Simulation summary

Crystal  Space group  Case  Theory  Remark  Result  experiment
A15 Ta3Sb  -  -  PET-OMat-S (machine-learned potential)  -  mean atomic volume 19 Å^3/atom  volume = 18.24 Å³/atom (diffraction)
Pt2Ni  #225  -  LAK  doubtful: it includes the strain energy of another functional's geometry  formation energy 0.1 eV/atom  -
Si6GeCSn4  #7  m/n superlattice, m = 2, n = 2  DFT (PBEsol)  -  DOS near EF (about ±0.4 eV) 0.257 states/eV per atom  -
NiSe (nickel selenide)  #160  -  PET-OMat-S (machine-learned potential)  -  mean atomic volume 16 Å^3/atom  NiSe (P63/mmc): volume = 15.55 Å³/atom (diffraction)
CuI  -  sheet, two layers, turned 180°, I over a hollow  PBEsol+D3(BJ)+SOC  -  calculated min. direct gap 1.494 eV  -
WTe2 (tungsten ditelluride)  -  freestanding sheet  rev-vdW-DF2  -  ionization potential 4.9 eV  -
ordered Na0.5Li0.5AsSe2  #8  m/n superlattice, m = 1, n = 1  MS2  -  calculated band gap 0.7 eV  -
MoS2 (molybdenum disulphide)  -  freestanding sheet  HSE06 hybrid DFT  -  conduction band minimum below the vacuum level 3.9 eV  -
SnSeTe  -  sheet, two layers, parallel, Te over Te  r2SCAN+D3(BJ)  -  DOS near EF (about ±0.2 eV) 0.215 states/eV per atom  -
ordered MnSTe0.5Se0.5  #10  m/n superlattice, m = 2, n = 2  rev-vdW-DF2  -  formation energy -0.5 eV/atom  -
Co2Ni2SiGe3  P1  2 + 2 superlattice  vdW-DF-cx  -  mean atomic volume 13 Å^3/atom  -
SnSSe  -  sheet, two layers, turned 180°, Se over Sn  r2SCAN+D3(BJ)  -  calculated min. direct gap 1.379 eV  -
RuSi2  #225  -  PET-OMat-S (machine-learned potential)  -  formation energy -0.3 eV/atom  RuSi2 (phase not stated): formation enthalpy = -16 kcal/mol (298 K)
Ni2PtPdFe4  #123  m/n superlattice, m = 1, n = 1  DFT (PBEsol)  -  mean atomic volume 12 Å^3/atom  -
TaP2 (tantalum diphosphide)  #12  -  PET-OMAD-S (machine-learned potential)  -  formation energy -0.8 eV/atom  -
ordered Si0.5Ge0.5C3  #115  m/n superlattice, m = 2, n = 2  DFT (PBE)  -  formation energy 0.6 eV/atom  -